Computed values

Compound	Space group	System	Theory	Remark	Result	expt.
4H-zinc sulfide	P63mc, hexagonal	+1.5% equibiaxial strain in (0001)	Stillinger-Weber (force field)	-	E_strain 2.568 meV atom⁻¹; average in-plane stress (σxx + σyy)/2 (tensile > 0) 1.381 GPa	-
Nb2SnO6	P-3m1	at 6 GPa	GW (G0W0 from PBE)	-	theoretical band-gap energy 1.53 eV	Nb2SnO6 (C2/c) at ambient pressure: optical gap = 2.33 eV (roughly, with about 2.45 eV in most powders from a flux, at an unstated temperature, by diffuse reflectance)
rhombohedral Ba2LaTaO6	R-3, rhombohedral	-	PBE0@PBE	-	theoretical Eg (direct) 6.240 eV	-
orthorhombic CaZn4Cu	Cmmm, orthorhombic	+0.75% equibiaxial strain in (001)	DFT-PBEsol	doubtful	E_strain 0.749 meV atom⁻¹	-
orthorhombic YSc2N3	Immm, orthorhombic	-	DFT-PBEsol	-	mean atomic volume 12.3 Å^3/atom	-
tetragonal BaPbSn2O6	P4/mmm, tetragonal	ε_[100] = +1%, uniaxial	DFT-PBEsol	-	mean atomic volume 13.9 Å^3/atom	-
SnSb2S2Te2	-	sheet, -1% biaxial strain in its plane	revPBE	-	E_strain 0.861 meV atom⁻¹; average in-plane stress (tensile positive) -0.557 N/m	-
hexagonal Hf3Si3N8	P-6, hexagonal	-	HSEsol	-	theoretical band-gap energy 3.39 eV	-